First-principles data

formula; space group; case; method; remark; result; observed
NbCoMo4; Cmm2; on the lattice of NbWMo4; HSE06; -; net magnetization 0.36 μB/atom; -
L10 FePt; No. 123; 12 GPa; OFR2; -; "density of states N(E) averaged over approximately EF ± 0.2 eV 0.569 states/eV per atom; average Fermi velocity 5.685 10⁵ m/s; spin polarisation of the electronic states near the Fermi level -34.04 %; maximum spin magnetic moment on a single atom 2.881 μ_B"; FePt (P4/mmm): ordered moment = 2.8 μB (for Fe, by neutron diffraction, on a bulk sample)
orthorhombic LaTaO4; -; -; PBEsol; without LO-TO splitting; highest Γ-point phonon frequency 817 cm^-1; LaTaO4 (P21/c): highest zone-centre phonon = 832 cm⁻¹ (polycrystal, 97.5% dense, infrared reflectivity fit)
Au2 Pt1 Rh5 Zn4; No. 139; -; r2SCAN+SOC; -; "density of states N(E) averaged over approximately EF ± 0.4 eV 0.901 states/eV per atom; mixing energy relative to Pt3AuZn2 and Rh3AuZn2 in the P4/mmm structure -4.447 meV/atom"; -
Mo1 N4 Ti2 Zr1; No. 187; -; r2SCAN; doubtful; electrical resistivity at 300 K 158.9 micro-ohm cm; -
Ir1 Mo1 V2; No. 123; -; MACE-MPA-0 (machine-learned potential); -; compression modulus 239 GPa; -
CuSeO3; P-1; at 6 GPa; rVV10; not the ground state; maximum spin magnetic moment on a single atom 0.594 μ_B; CuSeO3 (monoclinic, P21/c) at ambient pressure: ordered moment = 0.46 μB (for Cu, 1.5 K, neutron diffraction)
N6 Zn1; No. 14; ε_biax = +2% in the (001) plane; r2SCAN+D3(BJ); -; mean atomic volume 13.7 A^3/atom; -